First-principles data

HSE06 gives a sheet of Bi2GeS2Te2 (remark: doubtful: the step to a band edge, which was taken from another method's bands, may not hold here) an ionization potential of 5.3 eV.
r²SCAN predicts that CoTi (#221) (at 8 GPa) has a mean Fermi velocity of 4.210 10⁵ m/s.
GFN1-xTB (tight binding) predicts that wurtzite SiGe (P63mc) (-0.8% biaxial strain in the (0001) plane) has an energy relative to the unstrained cell of 1.568 meV/atom and a mean in-plane stress, positive in tension of -1.370 GPa.
r²SCAN predicts that Ga6AlN7 (C2/m) (remark: doubtful) has a mean electron mass of 0.27 electron masses.
r2SCAN+rVV10 gives CaO6SrZr2 (#99) (remark: doubtful: it includes the strain energy of another functional's geometry) an energy of formation of -3.6 eV per atom.
HSE06@PBE gives MoSe2Te2W (#187) (-2.4% biaxial strain in the (0001) plane) a calculated smallest direct gap of 1.362 eV.
PBE+D3(BJ) gives ordered W0.5Mo0.5Te2 (#8) (at 1 GPa) a longest distance from Te to its first shell of neighbours of 2.720 Å and a change in volume of -2.034 %.
GGA-PBE gives HfO5W (#31) a mean electron mass of 0.82 electron masses.
SevenNet-0 (machine-learned potential) predicts that HfO4Sn (#30) has a volume of 12 Å³ per atom.
GFN1-xTB (tight binding) gives gallium(III) nitride (GaN) an elastic constant C44 of 42.49 GPa, a Poisson's ratio (Hill average) of 0.271, a Vickers hardness (empirical estimate) of 7.992 GPa, a longitudinal speed of sound in a polycrystal of 5.600 km/s, a transverse speed of sound in a polycrystal of 3.141 km/s and an elastic Debye temperature of 443.1 K. When it is measured, the C44 is 105 GPa (single crystal, 300 K), the Poisson's ratio is 0.183 (298 K), the nanoindentation hardness is 15.5 GPa (wurtzite, 300 K), the longitudinal speed of sound is 8 km/s (wurtzite), the transverse speed of sound is 4.44 km/s (from the single-crystal elastic constants) and the Debye temperature is 600 K (298 K).
PET-OMAD-S (machine-learned potential) predicts that Bi2Cl3P3Sb2 (#8) has a volume of 28 Å³ per atom.
GGA-PBE predicts that Al2NiRu (#123) (-1.5% biaxial strain in the (001) plane) has a density of states within about 0.2 eV of the Fermi level of 0.354 states/eV per atom, a mean Fermi velocity of 5.320 10⁵ m/s, an energy relative to the unstrained cell of 5.816 meV/atom and a mean in-plane stress, positive in tension of -4.970 GPa.